ordered KNa0.5Li0.5Te0.5Se0.5 in I212121, no. 24 / PET-MAD-S 1.6 (machine-learned potential) / lowest q = 0 optical phonon frequency ν_opt (minus sign if imaginary): 56.51 cm⁻¹
Y4BiP2Se in P2/m, no. 10 / DFT (r2SCAN) / volumetric mass density: 5.807 g/cm³ / ⟨dNN⟩: 2.877 angstrom / unit-cell edge length a: 7.142 angstrom / length of lattice vector b: 4.122 angstrom / lattice parameter c: 7.253 angstrom / interaxial angle β in the conventional cell: 109.1 degrees
ordered Cd0.2Hg0.8Se0.2Te0.8 in R3m, no. 160, +4.5% biaxial strain in the (11-20) plane / Stillinger-Weber (force field) / lowest q = 0 optical phonon frequency ν_opt (minus sign if imaginary): 22.73 cm⁻¹
Al3AsTe2 in C2/m / DFT (LDA) / mean density of states in a window of roughly ±0.4 eV centred on EF: 0.265 states/eV per atom
Zr4C5 in I4/m, no. 87 / MACE-MPA-0 (machine-learned potential) / formation energy per atom: -0.08 eV/atom
Cd2Ge in Fm-3m / HISS / bulk modulus K: 57 GPa
CsKMg2Sb2 in P4mm / DFT-PBEsol (remark: doubtful) / total (electronic + ionic) dielectric constant: 12.8
ordered Mg0.5Hg0.5S0.25Se0.75 in P3m1, no. 156 / WC (remark: doubtful: the gap is so narrow that the bands may be crossed or inverted) / computed band-gap energy: 0.05 eV
Hg2PtCu3 in P-3m1, no. 164 / DFT-PBEsol / formation energy per atom: 0.02 eV/atom
cubic BN, -0.5% biaxial strain in the (111) plane / DFT (r2SCAN) / unit-cell edge length a: 3.602 angstrom / volumetric mass density: 3.527 g/cm³ / ⟨dNN⟩: 1.558 angstrom / distance from nitrogen to the closest atom in its first coordination shell: 1.558 angstrom / largest N–ligand distance in the first coordination shell: 1.566 angstrom / lattice strain Δd/d0 of the (111) planes: 0.078 % [experiment: BN (zinc blende, F-43m): a = 3.615 Å (high-pressure form); unstrained BN (cubic, F-43m): density 3.5 g/cm³ (298 K)]
Ag4O3 in I41/amd, no. 141 / DFT (LDA) / computed band-gap energy: 0.00 eV
Sn3Ge5 in Amm2 / DFT (r2SCAN) / unit-cell edge length a: 4.261 angstrom / length of lattice vector b: 8.492 angstrom / lattice parameter c: 12.10 angstrom / volumetric mass density: 5.455 g/cm³ / ⟨dNN⟩: 2.559 angstrom
ordered Mg0.5Cd0.5S0.25Te0.75 in Pmm2, no. 25 / MACE-MPA-0 (machine-learned potential) / bulk modulus K: 37 GPa
L12 Pt3In in Pm-3m / DFT (LDA) / volume: 15.6 A^3/atom [experiment: volume 15.86 Å³/atom (diffraction)]
InGa6As5Sb2 in Imm2, no. 44, -1% biaxial strain in the (001) plane / hybrid DFT (HSE06) / computed band-gap energy: 0.56 eV
AuIn3As2Te2 in P-4m2, no. 115, at 6 GPa / hybrid DFT (HSE06) / computed minimum direct band gap: 0.237 eV